First-principles data

We ran PBE0-1/3 on Cd4SSe2Te [P-4m2] (+1% uniaxial strain along [001]) and found that its calculated bandgap energy is 2.57 eV.
We ran PBEsol on W4Nb [No. 87] (remark: without LO-TO splitting) and found that its ω_max(Γ) is 259 1/cm.
We ran r2SCAN on PdCoB2 [No. 26] (remark: doubtful: it includes the strain energy of another functional's geometry) and found that its formation energy from the elements is -0.04 eV atom⁻¹.
When La2TiGeO7 [Cmc21] (+1.5% shear strain between [001] and [100]) is calculated with r2SCAN, the calculated bandgap energy is 2.94 eV.
We ran LDA on FeZnRbCsH6 [No. 156] and found that its average electron effective mass is 1.69 m_0.
We ran r2SCAN on SrTiN2O8 [C2/c] and found that its hole effective mass mh* harmonically averaged over directions is 1.616 m_0.
When Zr6AgAu [Pm-3] (on the lattice of Ti6AgAu) is calculated with MS2, the D(E) averaged from about 0.2 eV below to about 0.2 eV above EF is 1.004 states/eV per atom.
When Co14PtFe [No. 38] is calculated with PBEsol, the formation energy from the elements is 0.01 eV atom⁻¹.
We ran PET-OMat-S (machine-learned potential) on Mn3Ga [Fm-3m] (remark: not the ground state) and found that its V/N is 12.1 Å^3/atom.
As measured, C14H18Au2Cl4N2 (C2/m) has a = 17.773, b = 6.84, c = 8.373 Å (single crystal, 298 K, single-crystal X-ray diffraction, on the paper's own axes). We ran HSE06+D3 on C14H18Au2Cl4N2 [No. 12] ((001)-plane biaxial strain: -0.75%) and found that its a-axis lattice constant is 17.49 angstrom, its lattice parameter b is 6.748 angstrom, its c is 8.176 angstrom, its density is 2.749 g/cm^3, its average nearest-neighbor distance is 1.300 angstrom and its min. Cl–1NN distance is 2.282 angstrom.
We ran SevenNet-0 (machine-learned potential) on Ga3Hf2Si [No. 70] and found that its lowest ω_opt(Γ) (< 0 if imaginary) is 37.20 1/cm.
When ZrHf2Se4Te2 [No. 8] (under 2 GPa pressure) is calculated with r2SCAN+D3(BJ), the calculated bandgap energy is 0.00 eV.
When ordered Sb2.5P3As0.5Ga [No. 160] is calculated with AM05, the calculated bandgap energy is 0.00 eV.
When GaIn4P2As3 [R3m] is calculated with r2SCAN, the density is 5.165 g/cm^3, the average nearest-neighbor distance is 2.537 angstrom, the a-axis lattice constant is 4.199 angstrom, the c is 51.52 angstrom and the ⟨d⟩ from the In site to its 4 NNs is 2.593 angstrom.
When Al3Co4Ni2 [No. 164] is calculated with EAM (force field) (remark: without LO-TO splitting), the ω_max(Γ) is 339 1/cm.
We ran PBEsol on GaCuNi2 [No. 123] and found that its elastic constant C33 is 244.2 GPa, its elastic constant C44 is 127.5 GPa, its Poisson's ratio νH in the Hill approximation is 0.309, its polycrystalline longitudinal elastic wave velocity vl is 5.734 km s⁻¹, its transverse sound velocity vt of the polycrystalline aggregate is 3.017 km s⁻¹ and its Debye temperature derived from elastic moduli is 448.4 K.
When Sc3S2 [No. 166] ((10-10)-plane biaxial strain: -4.5%) is calculated with LDA, the D(E) averaged from about 0.2 eV below to about 0.2 eV above EF is 0.909 states/eV per atom.
When VYSe4 [No. 88] is calculated with revTPSS (remark: doubtful: it includes the strain energy of another functional's geometry), the formation energy from the elements is -0.96 eV atom⁻¹.
We ran PET-OMAD-S (machine-learned potential) on Al4ZnAs4S [No. 160] and found that its elastic constant C44 is 31.13 GPa, its Poisson's ratio νH in the Hill approximation is 0.278, its polycrystalline longitudinal elastic wave velocity vl is 5.512 km s⁻¹, its transverse sound velocity vt of the polycrystalline aggregate is 3.057 km s⁻¹ and its Debye temperature derived from elastic moduli is 360.6 K.
We ran LDA on C4H4Cl2HgN2O [P21/c] (at 1.5 GPa) and found that its average electron effective mass is 1.83 m_0.
When FeRh4Zn2Sn [P4/mmm] is calculated with LDA, the magnetic moment is 0.54 Bohr magnetons per atom.
When CaGe2Te3 [Immm] is calculated with PBEsol, the hole effective mass mh* harmonically averaged over directions is 0.093 m_0.
We ran optB88-vdW on TaRuFeTl [F-43m] and found that its lowest ω_opt(Γ) (< 0 if imaginary) is 122.2 1/cm.
When Fr2PtF6 [Fm-3m] (on the lattice of Fr2NiF6) is calculated with r2SCAN, the strong optical absorption onset E_onset at 10 μm⁻¹ is 5.459 eV, the reflectivity R(λ = 589 nm) is 6.249 %, the refractive index at 589 nm is 1.667, the Im(ñ) at 589 nm is 0.000, the refractive index at 193 nm is 2.373 and the Im(ñ) at 193 nm is 0.009.
When Y4Sb3Se [No. 25] is calculated with PBEsol, the formation energy from the elements is -1.28 eV atom⁻¹.
We ran LDA on UCo2Ni2In [Pm] (remark: doubtful: it includes the strain energy of another functional's geometry) and found that its formation energy from the elements is -0.18 eV atom⁻¹.
We ran OFR2 on Ni3SrO4 [No. 223] (constrained to the CaNi3O4 lattice) and found that its calculated bandgap energy is 0.00 eV.
When CO2 [No. 62] (under 4 GPa pressure) is calculated with rev-vdW-DF2 (remark: doubtful: the pseudopotential, basis or grid may have caused an error), the lowest ω_opt(Γ) (< 0 if imaginary) is -51.87 1/cm.
When Al5Te6 [No. 12] is calculated with r2SCAN, the formation energy from the elements is -0.34 eV atom⁻¹.
We ran r2SCAN on WV3CN2 [No. 44] ((010)-plane biaxial strain: -2.4%) and found that its maximum first-shell N–neighbour separation r_max is 2.091 angstrom and its strain along the (010) plane normal is 0.907 %.
When monoclinic HfO2 is calculated with LMBJ (remark: doubtful), the hole effective mass mh* harmonically averaged over directions is 2.634 m_0.
We ran r2SCAN on Sn3Ir4FeLa2 [No. 115] (constrained to the La2FeIr4Ge3 lattice) and found that its calculated bandgap energy is 0.00 eV.